Computed values

Crystal & Space group & System & Theory & Remark & Atomic volume [Å³ per atom] & experiment \\
\hline
delafossite LaCuO2 & R-3m & - & vdW-DF & - & 19.3 & volume = 18.10 Å³/atom (diffraction) \\
LuAgS₂ & #109 & - & r²SCAN & - & 21.0 & - \\
AuGaCl₄ & #82 & - & HSE & - & 30.7 & - \\
GeGaBiSe & #156 & - & BLYP+D3 & doubtful: it relaxed to a cell whose proportions differ from the given one's by over 8% & 30.0 & - \\
rhombohedral arsenic & - & at 0.5 GPa & HSE06+D3(BJ) & - & 20.0 & As (R-3m) at ambient pressure: volume = 21.53 Å³/atom (diffraction) \\
Zr₅Al₂Si₃ & #166 & - & GGA-PBEsol & - & 20.3 & - \\
Ti₂HfMoC₄ & #12 & +0.75% biaxial strain in the (001) plane & r²SCAN & - & 10.8 & - \\
Os₃Si & #225 & - & TM & - & 13.7 & - \\
ordered AlAs₀.₃₇₅Sb₀.₆₂₅ & #160 & at 2 GPa & HSE & - & 26.1 & - \\
C8H4As2 & P21/c & at 4 GPa & HSE06+D3 & - & 11.8 & - \\
NiCuPt & Imma & at 4.5 GPa & PET-OMat-S (machine-learned potential) & - & 12.4 & - \\
Zr₃Ti₂Si₃ & #63 & - & r²SCAN & - & 17.9 & - \\
Sc₄InSnC₂ & #187 & - & r2SCAN+SOC & - & 18.4 & - \\
Ti₃S₄SeTe & #156 & at 8 GPa & rev-vdW-DF2 & - & 17.8 & - \\
MoAg & R-3m & - & PET-OMat-S (machine-learned potential) & - & 16.5 & - \\
Fe2ZrGa2 & I4/mmm & - & PET-OMat-S (machine-learned potential) & - & 15.4 & - \\
bcc tin & #229 & - & MS0 & - & 25.7 & Sn (I41/amd): volume = 27.05 Å³/atom (diffraction) \\
Ti₆PdIn & #200 & at 1.5 GPa & HISS & - & 16.6 & - \\
TiSi₂O₆ & #5 & +1.2% uniaxial strain along [010] & MACE-MPA-0 (machine-learned potential) & - & 15.4 & - \\
Cd2BiPO6 & Cmc21 & - & GGA-PBEsol & - & 13.4 & - \\
Co₄Pt₃Ni & #71 & - & GGA-PBEsol & - & 12.3 & - \\
VMoSiC₃ & #156 & - & SCAN & - & 11.4 & - \\
RbNiF6 & R-3m & - & optPBE-vdW & - & 15.1 & - \\
BaPd2S4 & P21/m & -1.6% biaxial strain in the (001) plane & GGA-PBEsol & - & 21.2 & - \\